Simulation summary

crystal & space group & system & functional & remark & result & measured \\
\hline
tetragonal HfTiAg$_{3}$ & P4mm, tetragonal & constrained to the HfTiCu$_{3}$ lattice & DFT-PBEsol & - & DOS near E$_{F}$ (about ±0.2 eV) 0.482 states/eV per atom; spin polarization around the Fermi energy 0.72 %; largest local magnetic moment (spin contribution) 0.352 Bohr magnetons & - \\
monoclinic Mg$_{4}$Zn$_{3}$CdSe$_{8}$ & C2, monoclinic & uniaxially strained by +1.5% along [001] & DFT-r2SCAN & - & computed band gap 2.39 eV & - \\
TlSe-type InGaSe$_{2}$ & - & +3.6% equibiaxial strain in (001) & DFT-r2SCAN & doubtful: the gap is so narrow that the bands may be crossed or inverted & computed band gap 0.04 eV & - \\
rhombohedral RbKCl$_{2}$F$_{12}$ & R$\bar{3}$, rhombohedral & (11$\bar{2}$0) in-plane biaxial strain of +2%, no out-of-plane cell relaxation & DFT-HSE06 & - & computed band gap 4.66 eV & - \\
cubic VS (vanadium monosulfide) & F$\bar{4}$3m, cubic & - & DFT-r2SCAN & - & net magnetic moment μ 1.20 μ_B/atom & - \\
CrBiO3 & Pm-3m & - & DFT-r2SCAN & not the ground state & density 8.927 g/cm^3; mean nearest-neighbour (NN) spacing 2.089 Å; length of lattice vector a 3.859 Å; ⟨d⟩ from the Cr site to its 6 NNs 1.930 Å & CrBiO3 (perovskite, C2/c): density 8.715 g/cm³ (from unit-cell volume) \\
tetradymite (Bi$_{2}$Te$_{2}$S) & - & - & rev-vdW-DF2 & - & cell volume per atom 31.6 Å^3/atom & volume 32.48 Å³/atom (diffraction) \\
Nb$_{6}$Co$_{7}$ mu phase & - & uniaxially strained by +2% along [0001] & DFT-PBEsol & - & average lateral strain -0.560 % & - \\
wurtzite indium antimonide & - & uniaxially strained by -1.2% along [0001] & DFT-PBEsol & - & cell volume per atom 34.4 Å^3/atom & unstrained InSb (F-43m): volume 33.98 Å³/atom (diffraction) \\
monoclinic AsNO$_{2}$F$_{6}$ & C2/m, monoclinic & under an applied pressure of 1 GPa & DD-PBE0 & - & computed minimum vertical band gap 9.868 eV & - \\
orthorhombic HfZr$_{4}$In & Cmmm, orthorhombic & - & r2SCAN+SOC & - & cell volume per atom 22.6 Å^3/atom & - \\
orthorhombic MnPtNi$_{4}$ & Cmmm, orthorhombic & - & DFT-PBEsol & - & ΔE$_{f}$ -0.11 eV per atom & - \\
monoclinic Rb$_{2}$PdHg$_{2}$Cl$_{8}$ & C2/m, monoclinic & - & DFT-HSE06 & - & length of lattice vector a 11.66 Å; lattice constant b 7.028 Å; unit-cell edge length c 10.22 Å; density 4.033 g/cm^3; mean nearest-neighbour (NN) spacing 2.486 Å; conventional unit-cell parameter β 108.9 deg & a = 11.462 Å (on the paper's own axes) \\
ZrGeO4 & P4/nbm & +2% biaxial strain in the (001) plane, other dimensions held & DFT-PBEsol & doubtful & hole eff. mass (directional harmonic avg.) 2.157 m_0 & - \\
tetragonal Fe$_{4}$Pt$_{4}$Ni & I4/mmm, tetragonal & - & DFT-r2SCAN & - & computed band gap 0.00 eV & - \\
tetragonal MnZn & P4/mmm, tetragonal & - & DFT-r2SCAN & - & aggregate compressional wave velocity V$_{P}$ 4.742 km s⁻¹; S-wave velocity of the polycrystalline material 2.578 km s⁻¹; Θ$_{D}$ (elastic) 353.0 K & - \\
tetragonal Lu$_{2}$IrCo & P4/mmm, tetragonal & - & DFT-PBEsol & - & net magnetic moment μ 0.09 μ_B/atom & - \\
CuSbN2 & I-42d & - & PET-OMAD-S (machine-learned potential) & - & lowest optical phonon frequency at Γ (imaginary shown as negative) 65.37 cm^-1 & - \\
GdCuSTe & R-3m & +1% uniaxial strain along [0001] & DFT-PBEsol & doubtful & conduction-band effective mass 7.41 m_0 & - \\
tetragonal BaCrO$_{4}$ (barium chromate) & I4$_{1}$/a, tetragonal & uniaxially strained by -1.5% along [100] & PET-MAD-S 1.6 (machine-learned potential) & - & strain-induced change in total energy 0.401 meV/atom; σ (uniaxial, tension positive) -0.505 GPa & - \\
orthorhombic La$_{4}$NbZrO$_{10}$ & Amm2, orthorhombic & - & DFT-r2SCAN & - & ΔE$_{f}$ -3.52 eV per atom & - \\
orthorhombic Ni$_{3}$Sn$_{2}$Bi & Cmcm, orthorhombic & - & DFT-PBEsol & - & cell volume per atom 17.4 Å^3/atom & - \\
trigonal Ge$_{2}$Sn$_{4}$Se$_{5}$Te & P3m1, trigonal & - & PET-OMAD-S (machine-learned potential) & - & cell volume per atom 25.5 Å^3/atom & - \\
rhombohedral Hg$_{5}$Se$_{4}$Te & R3m, rhombohedral & -1.5% equibiaxial strain in (0001) & DFT-r2SCAN & - & cell volume per atom 30.3 Å^3/atom & - \\
monoclinic CuSO$_{4}$ (copper sulfate) & C2/c, monoclinic & - & LC-ωPBE & doubtful & median ħω of optical transitions 18.76 eV & - \\
tetragonal ZrHg$_{2}$Sb & I$\bar{4}$m2, tetragonal & -0.8% equibiaxial strain in (001) & DFT (LDA) & - & cell volume per atom 20.9 Å^3/atom & - \\
monoclinic CrRu$_{2}$Rh$_{6}$ & C2/m, monoclinic & - & MACE-MPA-0 (machine-learned potential) & - & ΔE$_{f}$ -0.02 eV per atom & - \\
Ge2TeSe & P4/mmm & - & rev-vdW-DF2 & - & ΔE$_{f}$ -0.13 eV per atom & - \\
tetragonal PbO$_{2}$ (lead dioxide) & I4$_{1}$/amd, tetragonal & - & DFT (LDA) & - & cell volume per atom 15.5 Å^3/atom & PbO2 (P42/mnm): volume 13.88 Å³/atom (diffraction) \\
orthorhombic Mg$_{2}$Hg$_{2}$ZnSe$_{5}$ & Imm2, orthorhombic & constrained to the Mg$_{2}$Cd$_{2}$ZnSe$_{5}$ lattice & B3LYP & - & computed minimum vertical band gap 1.925 eV & - \\
orthorhombic Lu$_{3}$In$_{5}$ & Cmmm, orthorhombic & constrained to the Sc$_{3}$In$_{5}$ lattice & r2SCAN+SOC & - & DOS near E$_{F}$ (about ±0.2 eV) 0.411 states/eV per atom & - \\
LiCuBi2Se4 & P2/m & - & PET-OMat-S (machine-learned potential) & - & K$_{0}$ 49 GPa & - \\